Q: What does r²SCAN give for the (001) surface of HfZr3Pd2 (P4mm)?
A: The adsorption energy of H by r2SCAN is -0.84 eV.

Q: What does r2SCAN+rVV10 give for CsNdTe2 (R-3m)?
A: The mean surface energy of the equilibrium shape is 0.37 J/m², the flatness of the equilibrium shape is 1, the elongation of the equilibrium shape is 1, the sphericity of the equilibrium shape is 0.85 and the formation energy of a 5 nm particle is -1.552 eV per atom.

Q: What does r²SCAN give for Hf2ReIr (P4/mmm)?
A: The formation energy is -0.8 eV/atom.

Task: estimate the HSE result for alpha-SnS (No. 62).
Answer: computed least direct gap 1.48 eV
Experiment gives SnS (Pnma) a smallest direct gap of 1.39 eV (alpha-SnS, orthorhombic Pnma, single crystal, 27 K, spectroscopic ellipsometry).

Q: What does the study of adsorption in HSE06 (starting from r2SCAN's structures) give for the BeAlVO4 (100) surface (No. 62)?
A: The adsorption energy of NH3 by HSE06 is -1.20 eV.

Task: estimate the HSE result for Na4Mg3CdH12 (No. 14).
Answer: computed band gap with spin-orbit coupling 3.25 eV

Q: What does r²SCAN give for the Ca4WO7 (001) surface (No. 4)?
A: The ionization energy is 4.8 eV.

Task: estimate the GGA-PBEsol result for Zr3TaN4 (No. 123).
Answer: formation energy -1.7 eV/atom

Task: estimate the r²SCAN result for Pt2Sb3 (R-3).
Answer: density 10.95 g/cm³, energy above competing phases 95 meV/atom, cohesive energy 4.20 eV/atom and states at Fermi level 0.41 per eV per atom

Task: estimate the DD-RSH-CAM with spin-orbit coupling result for Ca3CdZnAs2S2 (R-3m).
Answer: computed band gap 1.7 eV

Task: estimate the r2SCAN+U result for CuTa12Mo11O48 (No. 42).
Answer: net magnetic moment 0.0 μB/atom

Task: estimate the r²SCAN result for Zr3Si4Se (No. 119).
Answer: mean surface energy of the equilibrium shape 0.59 J/m², share of the equilibrium shape on its main form of face 74 %, flatness of the equilibrium shape 5.79, elongation of the equilibrium shape 1, sphericity of the equilibrium shape 0.58 and formation energy of a 5 nm particle -0.800 eV per atom